formula; space group; system; functional; remark; result; expt.
Au4Li; I4/mmm; on the lattice of Au4Cu; r2SCAN+D4+SOC; -; mean density of states in a window of roughly ±0.2 eV centred on EF 0.305 states/eV per atom; -
ZrScAg8; P4/m; -; r2SCAN+SOC; -; mean density of states in a window of roughly ±0.2 eV centred on EF 0.230 states/eV per atom; -
Hg3SbS4; P-43m; -; LDA+SOC; -; mean density of states in a window of roughly ±0.2 eV centred on EF 0.590 states/eV per atom; -
Pd3Al; I4/mmm; -; rev-vdW-DF2; -; "mean density of states in a window of roughly ±0.2 eV centred on EF 0.487 states/eV per atom; mean carrier speed at the Fermi energy 5.064 10⁵ m/s"; -
TiTa2W3; P-3m1; -; HSE06; -; mean density of states in a window of roughly ±0.2 eV centred on EF 0.848 states/eV per atom; -
TiTaIr2; Pm; -; optB88-vdW; -; "mean density of states in a window of roughly ±0.2 eV centred on EF 0.739 states/eV per atom; mean carrier speed at the Fermi energy 3.439 10⁵ m/s"; -
Cu5SnSi; P4/mmm; -; vdW-DF; -; mean density of states in a window of roughly ±0.2 eV centred on EF 0.310 states/eV per atom; -
In3PSb2; P3m1; -; LDA; -; mean density of states in a window of roughly ±0.2 eV centred on EF 0.057 states/eV per atom; -
BaWF6; Fm-3m; -1% uniaxial deformation along [001]; optB88-vdW; doubtful: the average over energy may be far from the value at the Fermi level itself, and can even change the other way; mean density of states in a window of roughly ±0.2 eV centred on EF 1.937 states/eV per atom; -
SnSTe; P63mc; -; HSE03+SOC; -; mean density of states in a window of roughly ±0.2 eV centred on EF 0.165 states/eV per atom; -
CaMn2Bi2; P21/m; -; HSE06; "not the ground state; doubtful: it relaxed to a cell whose proportions differ from the given one's by over 8%"; "mean density of states in a window of roughly ±0.2 eV centred on EF 0.196 states/eV per atom; DOS spin polarization near EF -40.34 %; largest atomic spin magnetic moment 4.717 μB"; CaMn2Bi2 (P-3m1): ordered moment = 3.85 μB (for Mn, at 5 K, by neutron diffraction, on a powder)
BaSb2O6; P4/mmm; (001)-plane biaxial strain: +2%, cell clamped out of plane; revTPSS; -; mean density of states in a window of roughly ±0.2 eV centred on EF 0.256 states/eV per atom; -
ordered La2TiMg0.5Zn0.5N; I4/mmm; -; PBEsol+SOC; -; "mean density of states in a window of roughly ±0.2 eV centred on EF 0.952 states/eV per atom; largest atomic spin magnetic moment 0.700 μB; maximum magnitude of the site-projected orbital moment 0.024 μB"; -
Y2PtCu; P4/mmm; -; HSE06; -; "mean density of states in a window of roughly ±0.2 eV centred on EF 0.558 states/eV per atom; mean carrier speed at the Fermi energy 6.610 10⁵ m/s; shear modulus (VRH average) 38.56 GPa; Young's modulus E in the Hill approximation 101.5 GPa; elastic modulus C11 141.4 GPa; elastic modulus C12 67.80 GPa"; -
Zr3N; R-3c; -; LDA; -; mean density of states in a window of roughly ±0.2 eV centred on EF 0.827 states/eV per atom; -
Ti3Sn; I4/mmm; -; HSE06; -; "mean density of states in a window of roughly ±0.2 eV centred on EF 0.766 states/eV per atom; mean carrier speed at the Fermi energy 3.174 10⁵ m/s"; -
CaCd3; Pm-3m; -; mTASK; -; "mean density of states in a window of roughly ±0.2 eV centred on EF 0.453 states/eV per atom; mean carrier speed at the Fermi energy 9.813 10⁵ m/s"; -
VP4; C2/c; -; LDA; -; mean density of states in a window of roughly ±0.2 eV centred on EF 0.455 states/eV per atom; -
ordered ZrSSe0.5Te0.5; P3m1; +0.5% biaxial strain parallel to (0001); r2SCAN+D3(BJ); -; "mean density of states in a window of roughly ±0.2 eV centred on EF 0.224 states/eV per atom; strain energy Es 0.345 meV per atom; half-trace of the in-plane stress tensor (compression negative) 0.587 GPa"; -
ScTa3Ag4; I4mm; -; HSE06; -; "mean density of states in a window of roughly ±0.2 eV centred on EF 0.393 states/eV per atom; shear modulus (VRH average) 47.27 GPa; Young's modulus E in the Hill approximation 126.8 GPa; elastic modulus C11 262.2 GPa; elastic modulus C12 39.05 GPa; elastic modulus C13 105.7 GPa"; -
CaPt2GaSi; I4mm; -; rMS-RPBEl; -; mean density of states in a window of roughly ±0.2 eV centred on EF 0.532 states/eV per atom; -
SrLiSi; P63/mmc; -; HISS; doubtful; mean density of states in a window of roughly ±0.2 eV centred on EF 0.475 states/eV per atom; -
ordered PbGe0.5Sn0.5; Pmm2; -; LDA; -; mean density of states in a window of roughly ±0.2 eV centred on EF 0.183 states/eV per atom; -
W4GaGeC2; P-6m2; -; MS0; -; mean density of states in a window of roughly ±0.2 eV centred on EF 0.448 states/eV per atom; -